DFT results

At the r2SCAN shifted to the HSE06 gap level, lithiotantite (LiTa3O8) shows an index of refraction at 36° to the a-axis for a wavelength of 589 nm of 2.12, a refractive index n for 589 nm light polarised at 19° to the c axis of 2.18 and a refractive index along the b axis at 589 nm of 2.19.
At the r2SCAN shifted to the HSE06 gap level, alpha-NdB3O6 shows a refractive index n for 589 nm light polarised at 13° to the c axis of 1.70, an index of refraction at 49° to the a-axis for a wavelength of 589 nm of 1.77 and a refractive index along the b axis at 589 nm of 1.78. Experimentally, NdB3O6 (C2/c) has a refractive index of 1.78 (at 589 nm, middle principal value).
According to r2SCAN+rVV10 shifted to the HSE06 gap, K8Sb2Po [No. 71] has an index of refraction along a at a wavelength of 589 nm of 2.84, a refractive index along the b axis at 589 nm of 2.76 and a refractive index for 589 nm light polarised parallel to the c-axis of 3.04.
At the r2SCAN+rVV10 shifted to the HSE06 gap level, C6H8FeN4O3 [P-1] shows an index of refraction at 38° to the a-axis for a wavelength of 589 nm of 1.78, a refractive index n for 589 nm light polarised at 50° to the c axis of 1.99 and a refractive index n for 589 nm light polarised at 49° to the c axis of 2.42.
At the r2SCAN shifted to the HSE06 gap level, BaCu(SeO4)2 [No. 2] shows a refractive index n for 589 nm light polarised at 44° to the c axis of 1.73, a refractive index n for 589 nm light polarised at 48° to the c axis of 1.78 and an index of refraction at 18° to the a-axis for a wavelength of 589 nm of 1.81.
According to r2SCAN shifted to the HSE06 gap, PbPu(AsO4)2 [C2/m] has a refractive index along the b axis at 589 nm of 1.86, an index of refraction along a at a wavelength of 589 nm of 1.91 and a refractive index at 589 nm normal to the ab plane of 1.92.
According to r2SCAN+rVV10 shifted to the HSE06 gap, C14H20O3S [C2] has a refractive index n for 589 nm light polarised at 28° to the c axis of 1.57, a refractive index along the b axis at 589 nm of 1.69 and an index of refraction at 29° to the a-axis for a wavelength of 589 nm of 1.75.
According to r2SCAN shifted to the HSE06 gap, KLi2SrH5 [No. 123] has a real part of the refractive index at 589 nm with the electric field perpendicular to c of 1.82 and a refractive index for 589 nm light polarised parallel to the c-axis of 1.79.
According to r2SCAN shifted to the HSE06 gap, CaTi2O2(PO4)2 [No. 43] has an index of refraction along a at a wavelength of 589 nm of 2.07, a refractive index along the b axis at 589 nm of 1.84 and a refractive index for 589 nm light polarised parallel to the c-axis of 1.95.
According to r2SCAN+rVV10 shifted to the HSE06 gap, C8H8Cu3Na2O16 [No. 2] has an index of refraction at 30° to the b-axis for a wavelength of 589 nm of 1.60, an index of refraction at 35° to the a-axis for a wavelength of 589 nm of 1.64 and a refractive index n for 589 nm light polarised at 39° to the c axis of 1.65.
According to r2SCAN shifted to the HSE06 gap, Tl2Zn3TcF12 [R-3m] has a real part of the refractive index at 589 nm with the electric field perpendicular to c of 1.62 and a refractive index for 589 nm light polarised parallel to the c-axis of 1.63.
At the r2SCAN+rVV10 shifted to the HSE06 gap level, C20H32Cl9In3P4 [P1] shows a refractive index n for 589 nm light polarised at 35° to the c axis of 1.69, an index of refraction at 52° to the b-axis for a wavelength of 589 nm of 1.82 and an index of refraction at 44° to the b-axis for a wavelength of 589 nm of 1.82.
According to r2SCAN shifted to the HSE06 gap, SiC [P3m1] has a real part of the refractive index at 589 nm with the electric field perpendicular to c of 2.55 and a refractive index for 589 nm light polarised parallel to the c-axis of 2.59. As measured, SiC (6-layer polytype, P63mc) has a refractive index of 2.65 (at 589.3 nm, in the basal plane). As measured, SiC (6H, P63mc) has a refractive index of 2.68 (at 620 nm, along c, 293 K).
At the r2SCAN shifted to the HSE06 gap+SOC level, BaMg2Bi2 [No. 139] shows a real part of the refractive index at 589 nm with the electric field perpendicular to c of 4.19 and a refractive index for 589 nm light polarised parallel to the c-axis of 4.92.
According to r2SCAN+rVV10 shifted to the HSE06 gap, C22H19CuN3O5S [No. 1] has an index of refraction at 39° to the b-axis for a wavelength of 589 nm of 1.61, an index of refraction at 39° to the a-axis for a wavelength of 589 nm of 1.92 and a refractive index n for 589 nm light polarised at 44° to the c axis of 2.00.
At the r2SCAN shifted to the HSE06 gap level, MgSnN2 [I-42d] shows a real part of the refractive index at 589 nm with the electric field perpendicular to c of 2.52 and a refractive index for 589 nm light polarised parallel to the c-axis of 2.55.
At the r2SCAN+rVV10 shifted to the HSE06 gap level, Sb3AsSe6 [No. 11] shows a refractive index along the b axis at 589 nm of 4.47, a refractive index for 589 nm light polarised parallel to the c-axis of 4.04 and a refractive index n at 589 nm for polarisation normal to (100) of 4.93.
At the r2SCAN+rVV10 shifted to the HSE06 gap level, Tl2SrInI6 [R3] shows a real part of the refractive index at 589 nm with the electric field perpendicular to c of 2.27 and a refractive index for 589 nm light polarised parallel to the c-axis of 2.35.
According to r2SCAN+rVV10 shifted to the HSE06 gap, Tl5PS4Cl2 [No. 38] has an index of refraction along a at a wavelength of 589 nm of 2.66, a refractive index along the b axis at 589 nm of 2.76 and a refractive index for 589 nm light polarised parallel to the c-axis of 2.53.
At the r2SCAN shifted to the HSE06 gap level, Cs2LuF5 [No. 12] shows a refractive index n for 589 nm light polarised at 57° to the c axis of 1.49, a refractive index along the b axis at 589 nm of 1.50 and an index of refraction at 28° to the a-axis for a wavelength of 589 nm of 1.50.
According to r2SCAN shifted to the HSE06 gap, Li2CeAgBi2 [No. 164] has a real part of the refractive index at 589 nm with the electric field perpendicular to c of 3.67 and a refractive index for 589 nm light polarised parallel to the c-axis of 4.41.
At the r2SCAN shifted to the HSE06 gap level, α-Li3BO3 shows an index of refraction at 7° to the a-axis for a wavelength of 589 nm of 1.55, a refractive index along the b axis at 589 nm of 1.59 and a refractive index at 589 nm nearly normal to the ab plane of 1.61.
According to r2SCAN+rVV10 shifted to the HSE06 gap, CdAt2 [No. 166] has a real part of the refractive index at 589 nm with the electric field perpendicular to c of 2.71 and a refractive index for 589 nm light polarised parallel to the c-axis of 2.68.
According to r2SCAN shifted to the HSE06 gap, CaS2 [No. 140] has a real part of the refractive index at 589 nm with the electric field perpendicular to c of 2.57 and a refractive index for 589 nm light polarised parallel to the c-axis of 2.21.